PBEsol run on RbYOTe (Pmm2) finished: shear modulus (Hill average) = 9.30 GPa, Young's modulus (Hill average) = 25.21 GPa
PBE+U run on Ag2Mn2Si2O7 (Ama2) finished: magnetic moment = 0.00 μB/atom
LDA run on GeSe (germanium(II) selenide), nanosheet, uniaxial strain εyy = +2%, y in-plane and ⊥ shortest lattice vector finished: electron affinity = 3.68 eV
WC run on inverse perovskite Ti3InC finished: calculated band gap = 0.00 eV
HSE06 run on Li2BiNbO6 (R3) finished: calculated smallest direct gap = 2.833 eV
LAK run on Pb3HgSe4 (R-3m) finished: calculated smallest direct gap = 1.026 eV
r2SCAN run on TiGeO4 (R-3m), using the SnGeO4 cell parameters finished: mean distance to the nearest neighbour = 1.796 Å, mean distance from the Ti site to its 4 nearest neighbours = 1.853 Å
PET-MAD-S 1.6 (machine-learned potential) run on BaSrMg4P4 (P-3m1) finished: bulk modulus = 52 GPa
MACE-MPA-0 (machine-learned potential) run on Zn2PI (R-3m) finished: lowest optical phonon at the zone centre (negative if imaginary) = -53.37 cm⁻¹
PBE run on SnPtSe4, sheet, +1.2% uniaxial strain in its plane, at right angles to a shortest lattice vector finished: energy relative to the unstrained cell = 1.203 meV/atom, uniaxial stress, positive in tension = 0.770 N/m
LDA run on InAuP2O6 (C2) finished: calculated smallest direct gap = 0.506 eV
PBEsol run on YTaCu2Si4 (P4mm), +1.6% biaxial strain in the (110) plane finished: lattice constant a = 3.651 Å, lattice constant c = 9.523 Å, density = 6.663 g/cm³, mean distance to the nearest neighbour = 2.515 Å, shortest distance from Cu to its first shell of neighbours = 2.359 Å, longest distance from Cu to its first shell of neighbours = 2.613 Å
PET-OMat-S (machine-learned potential) run on Ba2In2O5 (barium indium oxide) (Ima2), -1% [100] uniaxial strain finished: energy relative to the unstrained cell = 0.567 meV/atom, uniaxial stress, positive in tension = -0.981 GPa
PBE+D3(BJ) run on InTe (P63/mmc), at 2 GPa (remark: doubtful: the gap is so narrow that the bands may be crossed or inverted) finished: calculated band gap = 0.14 eV [observed: InTe (P63/mmc): band gap 2.1 eV (film, 1 layer, scanning tunnelling spectroscopy)]
HSE06@PBE run on HfZrGe2O8 (I-4m2) finished: calculated smallest direct gap = 6.209 eV
PBEsol run on K2SnO3 (Pnma) finished: lattice constant a = 5.760 Å, lattice constant b = 10.34 Å, lattice constant c = 6.974 Å, density = 3.918 g/cm³, mean distance to the nearest neighbour = 2.214 Å, shortest distance from K to its first shell of neighbours = 2.632 Å [observed: a = 5.74, b = 10.34, c = 7.14 Å (diffraction, on the paper's own axes), density 3.83 g/cm³ (X-ray density, X-ray diffraction)]
PBEsol run on Zr2CSn MAX phase finished: elastic constant C33 = 250.3 GPa, elastic constant C44 = 100.4 GPa, Poisson's ratio (Hill average) = 0.235, longitudinal speed of sound in a polycrystal = 5.925 km/s, transverse speed of sound in a polycrystal = 3.487 km/s, elastic Debye temperature = 442.5 K
PBE run on HfSi3O8 (C2), +1.6% uniaxial strain along [001], other dimensions held finished: calculated band gap = 5.04 eV
PBEsol run on Ni3TeO6 (trinickel tellurate) (R3) (remark: not the ground state) finished: density = 6.498 g/cm³, mean distance to the nearest neighbour = 1.981 Å, lattice constant a = 5.088 Å, lattice constant c = 13.67 Å [observed: a = 5.106, c = 13.762 Å (295 K, X-ray powder diffraction)]
MACE-MPA-0 (machine-learned potential) run on Na4TeO5 (P-1), (001) biaxial strain, ε = +3.6% finished: volume = 13.7 Å³/atom [observed: unstrained Na4TeO5 (P-1): volume 11.88 Å³/atom (diffraction)]
PBEsol run on delta-niobium(III) nitride (remark: doubtful) finished: density of states within about 0.2 eV of the Fermi level = 0.433 states/eV per atom
PBEsol run on Hf5C5O2 (C2/m) finished: density of states within about 0.4 eV of the Fermi level = 0.151 states/eV per atom
PBE run on δ-molybdenum mononitride (P63mc), (0001) biaxial strain, ε = +1% finished: lattice constant a = 5.811 Å, lattice constant c = 5.628 Å, density = 8.876 g/cm³, mean distance to the nearest neighbour = 2.153 Å, shortest distance from Mo to its first shell of neighbours = 2.139 Å, longest distance from Mo to its first shell of neighbours = 2.235 Å [observed: unstrained MoN (hexagonal delta, P63mc): a = 5.742, c = 5.619 Å (powder XRD); unstrained MoN (hexagonal): density 9.2 g/cm³ (298 K)]
Tersoff (force field) run on zinc-blende GaAs (F-43m), -1% uniaxial strain along [001] finished: energy relative to the unstrained cell = 0.679 meV/atom, uniaxial stress, positive in tension = -0.956 GPa